Simulation summary

According to DFT (LDA), a two-dimensional crystal of ordered Sb2Se1.5Te1.5 (Pm, no. 6) (layer count 2) (remark: doubtful) has an electron affinity of 4.7 eV.

At the HSE06@PBE level, the ZnHgCdTe3(010) surface (Imm2, no. 44) (4.6 Å thin film) shows an electron affinity of 3.4 eV.

At the DFT-PBE level, a two-dimensional crystal of Ta2PdTe2SSe3 shows a mean distance to the nearest neighbour of 2.546 Å, a height between the outermost atoms of 3.584 Å, a lattice constant a of 3.434 Å, a lattice constant b of 19.44 Å, a mean distance from S to its 3 nearest neighbours of 2.445 Å and a mean distance from Te to its 3 nearest neighbours of 2.780 Å.

According to r2SCAN+SOC, rock-salt tantalum(IV) carbide has a bulk modulus of 340 GPa. Experimentally, it has a bulk modulus of 330 GPa.

At the SevenNet-l3i5 (machine-learned potential) level, a neutral Si vacancy in fluorite-type CoSi2 (Fm-3m) (24-atom cell, Si-rich) shows a formation energy of 2.3 eV.

At the DFT (LDA) level, orthorhombic perovskite strontium hafnium oxide (Pnma, no. 62) shows a calculated widest gap near the Fermi level of 4.224 eV and a calculated gap between filled and empty levels of 4.224 eV. In experiments on SrHfO3 (Pnma), the band gap is 6.1 eV (film, spectroscopic ellipsometry).

According to DFT-HSE06, the ordered ZnS0.8Te0.2(100) surface (I-4m2, no. 119) (7.8 Å thin film) has a calculated band gap of 2.4 eV.

According to PBE+rVV10L, the NiRuGe2(100) surface (P21, no. 4) (4.8 Å thin film) has a work function of 4.5 eV.

According to r2SCAN+rVV10, the neutral Li interstitial (Li(i)) in ordered In0.4Ga0.6N (R3m, no. 160) (30-atom host supercell, chemical potentials taken from the elemental phases) has a formation energy of 0.6 eV.

According to DFT-r2SCAN, a neutral Ge-site vacancy (VGe) in ordered Si0.5Ge0.5 (R-3m, no. 166) (64-atom simulation cell, Si-rich chemical potentials) (remark: doubtful) has a formation energy of 3.7 eV.

According to SevenNet-0 (machine-learned potential), the Al2Ga3AsSb4(100) surface (Imm2, no. 44) (4.3 Å thin film) has a surface energy of 0.3 J/m².

According to DFT (LDA), Al6GaN7 (R3m, no. 160) (remark: doubtful: it includes the strain energy of another functional's geometry) has a formation energy of -1.8 eV per atom.

At the PBE+D3(BJ) level, a two-dimensional crystal of 3R-MoSSe (layer count 2) shows a calculated band gap of 0.8 eV. Experiment gives MoSSe (P3m1) a band gap of 1.96 eV (film, 1 layer, 13 K, scanning tunnelling spectroscopy).

At the PBE+D3(BJ) level, 1T-hafnium(IV) selenide (remark: doubtful: the gap is so narrow that the bands may be inverted) shows an electron effective mass of 0.40 electron masses.

According to DFT-HSE06, a (001) thin film of sodium hexafluoroarsenate(V) (thickness ≈ 8 Å, indices referred to the ordered cell, Br substituted for the outermost F) has a calculated smallest direct gap of 4.509 eV.

At the DFT-PBEsol level, a Bi-for-Ti substitution (BiTi) in TaTiCN (R3m, no. 160) (1 of 13 replaced) shows a substitution energy of 8.6 eV.